formula  space group  case  method  volume [Å³ per atom]  experiment
tetragonal ScGeSb  P4/nmm  -  vdW-DF-cx  21.0  -
rhombohedral Sn₃Si₄Ge₇  R3m  -  DFT-r2SCAN  24.4  -
orthorhombic LuCuOS  Cmme  -  r2SCAN+D3(BJ)  15.2  -
Ta3AlC2  P63/mmc  -  DFT-HSE06  13.1  volume = 13.18 Å³/atom (293 K, diffraction)
monoclinic Ta₂AsP  Cm  -  DFT-r2SCAN  16.5  -
rhombohedral Si₄GeSn₃  R3m  +2% biaxial strain in the (0001) plane  DFT-r2SCAN  26.4  -
hexagonal Pd₆Ge₂Si  P-6  -  SOGGA  14.3  -
rhombohedral HgZn₃Se₂Te₂  R3m  -  PBEsol+D3  26.5  -